BeCdSn₂SbAs₃ [Cm, #8], biaxially strained by -3.6% in the (001) plane by DFT-r2SCAN → volume 26 Å³ per atom
B₂NP [I4̄2d, #122], +1% strain applied along the [100] axis by GFN1-xTB (tight binding) → volume 9 Å³ per atom
α-cristobalite silicon dioxide, biaxially strained by +1% in the (100) plane by DFT-HSE06 → volume 16 Å³ per atom [expt.: unstrained SiO2 (P41212): volume 14.27 Å³/atom (diffraction)]
BaSbO₃ [R3̄, #148], biaxially strained by -0.75% in the (112̄0) plane by DFT-HSE06 → volume 15 Å³ per atom